Simulation summary

crystal; space group; method; remark; result; experimental value
P2 Pr1 Ru2(0 0 1); I4/mmm, no. 139; RPBE; on (001), nearest to P and Pr; "ΔE‡(N₂* dissociation, RPBE) 2.72 eV; RPBE activation energy for N₂ dissociation from the gas phase 2.24 eV; N₂ dissociation TS energy (RPBE) 2.24 eV"; -
As2 Cu2 F2 Sr3; R3̄m, no. 166; r²SCAN; -; formation energy from the elements -2.01 eV/atom; -
alpha-SrCN2; Pnma; HSE; -; theoretical energy gap 4.90 eV; -
TlPb2Cl2F5; C2/m; r2SCAN+rVV10; -; cell volume per atom 20.3 Å3/atom; -
Li8HgCd3Cl16; Pm; HSE; -; theoretical smallest direct gap 3.76 eV; -
Ce1 Ni3; R3̄m, no. 166; r²SCAN; -; theoretical energy gap 0.00 eV; -
Si: the Si(001) surface with 3 O and 2 Si added, structure e9e1fb; -; PBEsol; -; net change in energy since the start -1.22 eV; -
alpha-Pb3V2O8; C2; r²SCAN; -; net magnetic moment μ 0.00 μ_B/atom; -
rock-salt ZrC; -; GGA-PBE; -; cell volume per atom 13.1 Å3/atom; volume 12.98 Å³/atom (298 K, diffraction)
As1 Be1 Eu1 F1; R3̄m, no. 166; r²SCAN; -; "volumetric mass density 5.99 g/cm3; decomposition energy (negative if stable) 43 meV per atom; cohesive energy of the solid 4.42 eV/atom"; -
WSe2, doped with 10^20.6 cm⁻³ Nb, grown at 1100 °C with anion share 0.6; -; r2SCAN; in holes, at the solubility limit; log₁₀ of the upper limit on doping in cm⁻³ 21.08; -
P1 S4 Sc1; C2/m, no. 12; HSE; -; theoretical smallest direct gap 2.52 eV; -
GaAs containing 10^20.58 Be atoms/cm³, grown at 900 °C and anion richness 0.6 (0 = anion-poor, 1 = anion-rich); -; HSE (33% exact exchange) defect energies in mass action; -; log10 of the solubility limit in cm⁻³ 20.12; -
Cr2 Mg1 Te3; P6₃/mmc, no. 194; r²SCAN; -; net magnetic moment μ 1.33 μ_B/atom; -
delafossite YCuO2; R-3m; r2SCAN, with faces that a learned potential relaxed and DFT didn't; -; E_form of a 5 nm particle from MLFF-relaxed slabs not re-relaxed in DFT -2.455 eV/atom; -
rock-salt MgSe; Fm3̄m, no. 225; HSE; -; theoretical energy gap 2.67 eV; MgSe (zinc blende, F-43m): band gap 4.05 eV (300 K)
Ga1 Ir1 Mg1(1 0 1); Pnma, no. 62; learned potential, on a structure that it relaxed and DFT didn't; -; "ΔE_ads of C* (MLFF energy, MLFF-optimised geometry) 1.76 eV; ΔE_ads of O* (MLFF energy, MLFF-optimised geometry) -0.54 eV; MLIP adsorption energy difference (C minus O) at MLIP-optimized geometries 2.30 eV"; -
Ir1 Lu2 Ni1; Fm3̄m, no. 225; r²SCAN; -; theoretical energy gap 0.00 eV; -
Sm5AgS8; I-4; r²SCAN; 4f moments left out; net magnetic moment μ 0.00 μ_B/atom; -
Br1 F4 La1 Sr1; R3m, no. 160; a calculation of Ce³⁺'s light (PBEsol ΔSCF and a learned potential's force constants); -; width of each of the two Ce³⁺ emission bands at 300 K 251 meV; -
O1 Se3 W1; P2/c, no. 13; HSE; -; theoretical smallest direct gap 0.74 eV; -
HO-Si(NH)-O-Si-CH₃ dimer structure (ε = +1.5%); -; r2SCAN ΔSCF with a full core hole; -; "N 1s XPS peak shift -1.01 eV; Si 2p XPS shift of the right-hand atom 1.18 eV"; -
threefold-coordinated oxygen vacancy adjacent to Sc in HfO₂ at Δμ(O) = −3 eV; -; HSE; Fermi level 2 eV below the conduction edge; defect formation energy 2.35 eV; -
As1 O6 Y3; P1̄, no. 2; r2SCAN+rVV10; -; cell volume per atom 15.1 Å3/atom; -
F5 Li1 Mg2; P2₁/m, no. 11; r²SCAN; -; theoretical smallest direct gap 7.94 eV; -
Au4 Ge4 La3; P4̄m2, no. 115; r²SCAN; -; net magnetic moment μ 0.00 μ_B/atom; -
Cl1 Li5 O2; Imm2, no. 44; r²SCAN; -; theoretical energy gap 5.23 eV; -
S2 Th3; I4/mmm, no. 139; GGA-PBE; -; "volumetric mass density 9.56 g/cm3; decomposition energy (negative if stable) 103 meV per atom; cohesive energy of the solid 6.38 eV/atom; electronic density of states at the Fermi level N(EF) 0.87 per eV per atom"; -
Cs2ICl; R-3m; HSE; -; theoretical energy gap 5.42 eV; -
BN: monolayer hexagonal BN with 2 B and 2 O added, and 1 N removed, structure 50a8cf; -; PBEsol; -; net change in energy since the start -1.98 eV; -
CuAu-ordered CuAlS₂; -; r²SCAN; -; net magnetic moment μ 0.00 μ_B/atom; -
N12 Si11; I4̄3m, no. 217; r²SCAN; -; cell volume per atom 11.6 Å3/atom; -